{"formula": "PdCoNi5AgIn4", "sg": "No. 25", "xc": "PBE", "volume [Å³/atom]": 17.0}
{"formula": "Sn2Si3Ge11", "sg": "No. 6", "xc": "PBEsol", "volume [Å³/atom]": 23.6}
{"formula": "FeCo3PdNi3", "sg": "No. 115", "xc": "PBEsol", "volume [Å³/atom]": 11.1}
{"formula": "ZrN (zirconium nitride)", "sg": "No. 194", "experimental value": "ZrN (Fm-3m): volume 11.99 Å³/atom (diffraction)", "xc": "PBE", "volume [Å³/atom]": 12.3}
{"formula": "Si6CSn3Ge2", "sg": "No. 8", "xc": "GFN1-xTB (tight binding)", "volume [Å³/atom]": 19.6}
{"formula": "auricupride (AuCu3)", "experimental value": "volume 13.08 Å³/atom (diffraction)", "xc": "SevenNet-l3i5 (machine-learned potential)", "volume [Å³/atom]": 13.4}
{"formula": "Al2PAs", "sg": "R3m", "xc": "PBE", "volume [Å³/atom]": 22.2}
{"formula": "YPb3", "sg": "No. 221", "experimental value": "volume 27.89 Å³/atom (diffraction)", "xc": "PET-OMat-S (machine-learned potential)", "volume [Å³/atom]": 29.4}
{"formula": "KSbF6 (potassium hexafluoroantimonate)", "sg": "No. 132", "xc": "LDA", "volume [Å³/atom]": 15.2}
{"formula": "WMoS2Se2", "sg": "No. 8", "xc": "PBE+D3(BJ)", "volume [Å³/atom]": 18.5}
{"formula": "LiScTeSe", "sg": "No. 160", "xc": "revPBE", "volume [Å³/atom]": 31.1}
{"formula": "SiSeS", "sg": "No. 24", "xc": "SevenNet-l3i5+D3(BJ) (machine-learned potential)", "volume [Å³/atom]": 23.1}
{"formula": "NiIr", "sg": "No. 123", "xc": "SevenNet-0 (machine-learned potential)", "volume [Å³/atom]": 12.7}
{"formula": "anatase TiO2", "sg": "I41/amd", "experimental value": "volume 11.17 Å³/atom (diffraction)", "xc": "PBE", "volume [Å³/atom]": 11.7}
{"formula": "GaAl3PSbAs2", "sg": "Pm", "xc": "r²SCAN", "volume [Å³/atom]": 23.7}
{"formula": "PtPd", "sg": "No. 12", "xc": "EAM (force field)", "volume [Å³/atom]": 14.7}
{"formula": "HfTiV2O8", "sg": "Immm", "xc": "PBEsol", "volume [Å³/atom]": 10.5}
{"formula": "CrB-type BaPb", "sg": "No. 63", "xc": "AM05", "volume [Å³/atom]": 40.6}
{"formula": "rock-salt strontium sulfide", "sg": "No. 225", "experimental value": "volume 27.27 Å³/atom (diffraction)", "xc": "LDA", "volume [Å³/atom]": 25.8}
{"formula": "L10 PdAu", "xc": "EAM (force field)", "volume [Å³/atom]": 15.8}
{"formula": "InGaPAs", "sg": "P3m1", "xc": "PET-MAD-S 1.6+D3(BJ) (machine-learned potential)", "volume [Å³/atom]": 23.9}
{"formula": "L10 NiPt", "sg": "No. 123", "xc": "PET-OMat-S (machine-learned potential)", "volume [Å³/atom]": 13.3}
{"formula": "SnPbSe2", "sg": "No. 123", "xc": "PET-OMAD-S (machine-learned potential)", "volume [Å³/atom]": 27.4}
{"formula": "Ti5CN4", "sg": "No. 71", "xc": "SevenNet-0 (machine-learned potential)", "volume [Å³/atom]": 9.7}